formula; space group; system; theory; result; lab value
IrCaAs; P213, No. 198; temperature: 300, grain: 50; Boltzmann equation in PET-MAD, on a structure that the potential relaxed and DFT didn't; "off-diagonal fraction κOD/κL at 300 K (phonon Boltzmann transport, MLFF) 10 %; 4ph share of the total scattering rate of heat-carrying phonons at 300 K (phonon BTE with an ML potential) 7 %; phonon MFP at 50% of cumulative κL at 300 K from the Boltzmann transport equation with an MLIP 20.7 nm; mean LTC in 50 nm grains at 300 K from Boltzmann transport calculations using a machine-learned force field 0.81 W/m-K"; -
Ni3MgSr2N3; Amm2, No. 38; -; a learned potential, quasi-harmonic to first order, on a structure that the potential relaxed and DFT didn't; "direction-averaged linear CTE at 300 K (MLIP) 8.3 ppm/K; mean linear thermal expansion coefficient from 300 to 1000 K predicted by a machine-learning potential 9.5 ppm/K; MLIP-predicted mode-averaged Gruneisen parameter at T = 300 K 1.00; (∂P/∂T)_V at 300 K from a machine-learned interatomic potential 2.10 MPa/K; a-axis CTE at 300 K (MLIP) 1.0 ppm/K; MLIP-predicted axial thermal expansion coefficient αb at 300 K 13.0 ppm/K"; -
Ga3KGe; I4mm, No. 107; -; DFT-r2SCAN; calculated energy band gap 0.00 eV; -
TiTlLi3Se4; P-43m, No. 215; -; r2SCAN+rVV10; net spin moment 0.00 μB per atom; -
Al18W2Sc2Th; Fd-3m, No. 227; -; DFT-r2SCAN; net spin moment 0.00 μB per atom; -
zinc sulphate (ZnSO4); Cmcm, No. 63; -; r2SCAN+rVV10; "min. optical phonon freq. 92 cm⁻¹; highest optical phonon frequency for q → 0 including the nonanalytic term 1267 cm⁻¹; summed width of the hyperbolic frequency windows 564 cm⁻¹"; -
W2SBr2; Cmcm, No. 63; -; r2SCAN+rVV10; "electron DOS mass 2.30 m_e; lightest principal electron mass 0.79 m_e; m*e along the heaviest axis 16.15 m_e; energy separation to the next conduction band at the CBM 0.16 eV; density of states effective mass of holes mdh 1.83 m_e; smallest principal effective mass of holes 0.23 m_e"; -
YPt5Al2; I4/mmm; -; DFT-r2SCAN; rms electron velocity at the Fermi level 7.35 10⁵ m/s; -
YScS3; Cmcm; gap: HSE06, wavelength: 589, thickness: 500; DFT-PBEsol; calculated Kane energy parameter of the lowest vertical band-to-band transition 0.00 eV; -
YBiTe4; P4/nmm; -; r2SCAN+rVV10; "solar absorptance of a flat surface 36 %; localised surface plasmon Q factor (−ε1/ε2) for 633 nm light 0.32; reflectivity R(λ = 633 nm) 58 %"; -
ordered CsBr2.25Cl0.75; Pm, No. 6; -; an optimally tuned hybrid (PBE-based); "short-range HFX fraction αSR (tuned) 43.1 %; spread of the WF selected for tuning 8.22 Å²"; -
HgNb4; I4/mmm, No. 139; -; r2SCAN+rVV10; ΔEf 0.07 eV/atom; -
KBi3O6; R3; -; DFT-r2SCAN; "maximum thickness-extensional electromechanical coupling coefficient k_t² 38.9 %; max. longitudinal piezoelectric d coefficient 42.8 pC/N; e33,max 2.37 C m⁻²; max. g33 over all orientations 165.7 mV m/N; hydrostatic charge constant (dh) 42.1 pC/N; maximum shear-mode piezoelectric charge constant among all cuts 35.4 pC/N"; -
Sn2BaS3; Cm, No. 8; -; a fit to the RPA's screening (on r2SCAN's bands); reciprocal screening length 1.21 Å⁻¹; -
Ra3Na; P63/mmc, No. 194; -; DFT-r2SCAN; volume per atom 66.5 A^3/atom; -
GaBa2SbO6; Fm-3m, No. 225; -; DFT-r2SCAN; ΔEf -2.42 eV/atom; -
tetraphosphorus heptoxide (P4O7); P1, No. 1; -; DFT-HSE06; calculated energy band gap 5.82 eV; -
CsErCdTe3; Cmcm; -; DFT-r2SCAN; volume per atom 37.9 A^3/atom; volume 36.59 Å³/atom (293 K, diffraction)
SiAsH; P3m1; -; r2SCAN+rVV10; "density 2.98 g/cm3; formation energy with respect to competing phases 44 meV per atom; cohesive energy (E_coh) 3.44 eV/atom"; -
Ni2Po2Br; R-3m; -; DFT-r2SCAN; "density 8.82 g/cm3; formation energy with respect to competing phases 124 meV per atom; cohesive energy (E_coh) 3.13 eV/atom; DOS(EF) 0.43 per eV per atom"; -
Lu4S5; I4/m, No. 87; -; DFT-PBEsol; ΔEf -2.06 eV/atom; -
Na3AuS2; R-3c; -; r2SCAN+rVV10; "lowest zone-center optical phonon frequency 58 cm⁻¹; highest optical phonon frequency for q → 0 including the nonanalytic term 384 cm⁻¹"; -
TlKCl; Cmcm, No. 63; -; r2SCAN+rVV10; calculated energy band gap 0.00 eV; -
PdGe2Se4; P2/m, No. 10; -; r2SCAN+rVV10; "lowest zone-center optical phonon frequency 45 cm⁻¹; highest optical phonon frequency for q → 0 including the nonanalytic term 315 cm⁻¹"; -
AlMgThH; P-6m2, No. 187; -; DFT-r2SCAN; "density 6.22 g/cm3; cohesive energy (E_coh) 3.66 eV/atom; DOS(EF) 0.075 per eV per atom"; -
LiIrAs2; Pnnm; -; DFT-r2SCAN; net spin moment 0.00 μB per atom; -
LuInO3; R-3; -; r2SCAN+rVV10; "density 8.58 g/cm3; formation energy with respect to competing phases 42 meV per atom; cohesive energy (E_coh) 6.03 eV/atom"; LuInO3 (P63cm): density 8.3 g/cm³
Na3Cl; P4/mmm, No. 123; -; r2SCAN+rVV10; "maximum directional plasma frequency ωp,max 4.75 eV; ratio of the second-smallest to the smallest plasma frequency 3.3"; -
lepidocrocite-type vanadium(III) oxyhydroxide; Cmc21, No. 36; -; r2SCAN+D4; calculated minimum direct energy gap 0.89 eV; -
NiCuO2; C2/m, No. 12; -; r2SCAN+U; "largest site-resolved magnetic moment 1.64 μB; magnetization 0.00 T"; -
In4PdCa; Cmcm, No. 63; -; DFT-r2SCAN; net spin moment 0.00 μB per atom; -
RbHClF; Ima2; -; DFT-r2SCAN; volume per atom 21.9 A^3/atom; -